Benchmark for C2H5IN6PbS (P21/c)

### Volume
| source | value | notes |
|---|---|---|
| r2SCAN+rVV10 | 13.55 Å³/atom | calculated |
| lab | 13.80 Å³/atom | 293 K, diffraction |